Computed values

HSE06@PBE run on beta-AlGaO3 finished: theoretical band gap = 5.3 eV [experimental value: AlGaO3 (alloy, R-3c): band gap 6.45 eV (film, XPS energy-loss onset)]
WC run on rock-salt ScN (Fm-3m), -0.75% biaxial strain in the (001) plane finished: theoretical band gap = 0.0 eV [experimental value: unstrained ScN (Fm-3m): band gap 0.9 eV]
GGA-PBE run on MoWNb (Fmm2), under biaxial strain of +3.6% in the (001) plane finished: theoretical band gap = 0.0 eV
GGA-PBE run on InGaN2 (R3m), -2.4% biaxial strain in the (0001) plane (remark: doubtful: the gap is so narrow that the bands may be crossed or inverted) finished: theoretical band gap = 0.1 eV [experimental value: In0.5Ga0.5N (alloy, wurtzite, P63mc): band gap 1.75 eV (film, 295 K, optical absorption)]
GGA-PBEsol run on KYSi2O6 (P4/mmm), at 4 GPa finished: theoretical band gap = 3.8 eV
PBE+rVV10L run on TiZrPtS6, 2D sheet finished: theoretical band gap = 0.9 eV
GGA-PBEsol run on PdFeMn (I4mm), lattice parameters set to MnFeNi values finished: theoretical band gap = 0.0 eV
HSE run on In3PAs2 (P3m1) finished: theoretical band gap = 0.5 eV [experimental value: In3PAs2 (alloy, F-43m): band gap 0.7 eV (0 K, transmission edge and photoluminescence)]
PBEsol+D3(BJ) run on Sb2Se2Te (R-3m), +3% biaxial strain in the (0001) plane, other dimensions held finished: theoretical band gap = 0.2 eV
LDA (VWN) run on WSSe (R3m) finished: theoretical band gap = 0.8 eV [experimental value: WSSe (R3m): optical gap 1.77 eV (film, 1 layer, 295 K, micro-photoluminescence peak)]
HSE06@PBE run on Ge2HfSiN4O2 (P1) finished: theoretical band gap = 4.3 eV
GGA-PBEsol run on Bi2Mg2Ca (P-3m1) finished: theoretical band gap = 0.5 eV